First-principles data

- NbRu2Al (space group P4/mmm): SevenNet-l3i5 (machine-learned potential) (remark: without LO-TO splitting) highest phonon wavenumber at q = 0 (without LO–TO splitting) 344 cm-1
- GeS₆SnTi₂ (space group P4/mmm): PBEsol volume per atom 20.3 Å³ per atom
- Eu10Ru6Zn3Al (space group R3): PBE+U heat of formation 0.10 eV per atom
- AlGa₂N₄Sc (space group Pm), +2% [010] uniaxial strain: PBE maximum distance from Al to its first-shell neighbors 1.966 Å, average transverse strain -0.540 %
- AlGaInP₃ (space group P3m1), +1% biaxial strain parallel to (0001): TASK average electron effective mass 0.19 m_e
- AsCuTi (space group P6₃/mmc): PBE near-Fermi-level density of states (DOS, window half-width ≈ 0.2 eV) 0.481 states/eV per atom
- InN: PBE (remark: doubtful) isotropic shear modulus μ (Hill approximation) 52.63 GPa, isotropic Young's modulus in the Voigt–Reuss–Hill (VRH) scheme 138.3 GPa, elastic constant C11 201.3 GPa, elastic constant C12 96.76 GPa, elastic constant C13 77.66 GPa, elastic constant C33 210.5 GPa [observed: C12 = 104 GPa (298 K); InN (P63mc): C11 = 225 GPa (film, grazing-incidence inelastic x-ray scattering), C13 = 108 GPa (film, grazing-incidence inelastic x-ray scattering), C33 = 265 GPa (film, grazing-incidence inelastic x-ray scattering)]
- WHfTe4, sheet, +1.5% biaxial strain in its plane: PBEsol work function Φ 5.16 eV